| compound | symmetry | case | observed | method | remark | result |
|---|---|---|---|---|---|---|
| hexagonal HfB2 | - | +1% uniaxial strain along [1-100] | - | DFT (r2SCAN) | - | electronic DOS in a window of about ±0.2 eV centered on the Fermi energy 0.101 states/eV per atom; strain-induced change in total energy 1.800 meV atom⁻¹; uniaxial stress (tension positive) 5.822 GPa |
| HfPt2Se5Te | P3m1 | +1.5% biaxial strain in the (0001) plane | - | r2SCAN+rVV10 | - | strain-induced change in total energy 5.076 meV atom⁻¹; mean in-plane stress σ_∥ (positive = tensile) 2.217 GPa |
| PbSnS3 | Cmcm | - | - | PET-MAD-S 1.6 (machine-learned potential) | - | bulk modulus B 36 GPa |
| Y2O2Te | I4/mmm, no. 139 | +2% biaxial strain in the (110) plane | - | DFT (r2SCAN) | doubtful | conduction-band effective mass 1.63 m_e |
| Al4InP2As3 | I-4m2, no. 119 | - | - | hybrid DFT (HSE06) | - | isotropic aggregate V_S 3.407 km/s; Θ_D (elastic) 397.4 K |
| CuFe3 | P4/mmm, no. 123 | on the lattice of Fe3Ir | - | PBEsol+DMFT | - | calculated E_g 0.00 eV |
| AlTiO3 | Pnma, no. 62 | - | - | vdW-DF2 | - | electronic DOS in a window of about ±0.4 eV centered on the Fermi energy 0.396 states/eV per atom; spin polarisation near the Fermi level 94.11 %; largest local spin magnetic moment μ_spin 0.908 μB |
| V2Zn3O8 | R-3m, no. 166 | +2% biaxial strain in the (0001) plane | unstrained V2Zn3O8 (Cmce): band gap 2.96 eV (powder, UV-vis absorption edge with integrating sphere) | RS-DDH | - | calculated E_g 5.22 eV |
| Hf2FeCu | P4/mmm | - | - | AM05 | - | calculated E_g 0.00 eV |
| Pb2SrTe3 | P-3m1, no. 164 | - | - | HSE12 | - | minimum optical phonon frequency ω_min at the Γ point (imaginary modes negative) 37.41 cm^-1 |
| MgSiO3 post-perovskite | Cmcm | - | MgSiO3 (Pbca): volume 10.40 Å³/atom (diffraction) | DFT (r2SCAN) | - | cell volume per atom 8.1 Å3/atom |
| InWCl6 | F-43m, no. 216 | - | - | DFT-PBEsol | without LO-TO splitting | ω_max(Γ) 384 cm^-1 |
| C10H10O4Te2 | P-1, no. 2 | - | - | HSE06+D3 | - | distance from Te to its farthest first-shell neighbor 2.141 angstrom |
| MnLa3Sb5 | P6_3/mcm, no. 193 | - | - | hybrid DFT (HSE06) | doubtful: it includes the strain energy of another functional's geometry | heat of formation -1.00 eV atom⁻¹ |
| SnSrCu2Se4 | I-42m, no. 121 | - | - | DFT (r2SCAN) | - | crystal density 5.350 g/cc; mean nearest-neighbour (NN) spacing 2.587 angstrom; cell length a 6.730 angstrom; c-axis length 8.900 angstrom; ⟨d⟩ from the Cu site to its 4 NNs 2.507 angstrom |
| Sn3Ge5Se8 | Cm | Cm order with 25% unlike pairs | - | hybrid DFT (HSE06) | - | calculated lowest direct band-gap energy E_dir 1.426 eV |
| CuLa3O6 | P2/m, no. 10 | - | - | evGW0@r2SCAN | - | calculated lowest direct band-gap energy E_dir 2.982 eV |
| RuZr2Si3 | P6_3/mmc, no. 194 | - | - | hybrid DFT (HSE06) | - | electronic DOS in a window of about ±0.4 eV centered on the Fermi energy 0.444 states/eV per atom; G_VRH 103.7 GPa; VRH Young's modulus 263.0 GPa; elastic tensor component C11 303.4 GPa; elastic tensor component C12 119.0 GPa; elastic tensor component C13 122.3 GPa |
| Al3Sc9SO2 | P-3m1, no. 164 | - | - | hybrid DFT (HSE06) | - | calculated E_g 0.00 eV |
| ordered W0.25Mo0.75N | C2/m, no. 12 | -2% uniaxial strain along [001] | - | DFT (r2SCAN) | - | electronic DOS in a window of about ±0.2 eV centered on the Fermi energy 0.427 states/eV per atom; strain-induced change in total energy 6.354 meV atom⁻¹; uniaxial stress (tension positive) -9.813 GPa |
| InAu3Sb2 | Cmcm, no. 63 | +1% uniaxial strain along [100] | - | DFT (r2SCAN) | - | cell length a 13.31 angstrom; cell length b 7.544 angstrom; c-axis length 5.581 angstrom; crystal density 11.25 g/cc; mean nearest-neighbour (NN) spacing 2.827 angstrom; min. In–1NN distance 2.881 angstrom |
| Bi2Ga5AsSb2 | I-4m2, no. 119 | - | - | DFT (r2SCAN) | - | crystal density 6.256 g/cc; mean nearest-neighbour (NN) spacing 2.634 angstrom; cell length a 4.333 angstrom; c-axis length 30.68 angstrom; ⟨d⟩ from the Bi site to its 4 NNs 2.710 angstrom |
| Fe4ReV | F-43m, no. 216 | - | - | PBEsol+DMFT | - | largest paramagnetic-state d-shell local moment at long times 0.931 μB; largest instantaneous d-shell magnetic moment 2.025 μB; quasiparticle mass enhancement factor m*/m_b 2.114 |
| Sc2AsSe | Pmmn | - | - | hybrid DFT (HSE06) | - | bulk modulus B 89 GPa |
| AsSb | C2/m, no. 12 | - | - | DFT-PBEsol | - | Θ_D (elastic) 250.3 K |
| Sc5IrIn4 | P4/mmm | - | - | DFT-PBEsol | - | heat of formation -0.60 eV atom⁻¹ |
| Ti2WP2 | P4/mbm | - | - | DFT (r2SCAN) | - | elastic tensor component C33 293.4 GPa; elastic tensor component C44 123.2 GPa; Voigt-Reuss-Hill Poisson ratio ν_VRH 0.254; aggregate compressional wave velocity V_P 6.452 km/s; isotropic aggregate V_S 3.707 km/s; Θ_D (elastic) 507.7 K |
| Zn2BeNiS4 | I-42m, no. 121 | - | - | DFT (r2SCAN) | - | heat of formation -0.83 eV atom⁻¹ |
| Co5Cu | Cmmm, no. 65 | - | - | DFT-PBEsol | - | heat of formation 0.08 eV atom⁻¹ |
| ZnCd5STe5 | Pmm2, no. 25 | - | - | Stillinger-Weber (force field) | - | G_VRH 21.93 GPa; VRH Young's modulus 56.90 GPa; Voigt-Reuss-Hill Poisson ratio ν_VRH 0.298; aggregate compressional wave velocity V_P 3.646 km/s; isotropic aggregate V_S 1.957 km/s; Θ_D (elastic) 206.3 K |
| Ti2Hf2SSe7 | P3m1, no. 156 | - | - | rev-vdW-DF2 | - | electronic DOS in a window of about ±0.4 eV centered on the Fermi energy 0.271 states/eV per atom |
| Zn8Si | I4/mmm, no. 139 | on the lattice of Cu8Si | - | DFT (r2SCAN) | - | mean nearest-neighbour (NN) spacing 2.522 angstrom; ⟨d⟩ from the Zn site to its 12 NNs 2.537 angstrom |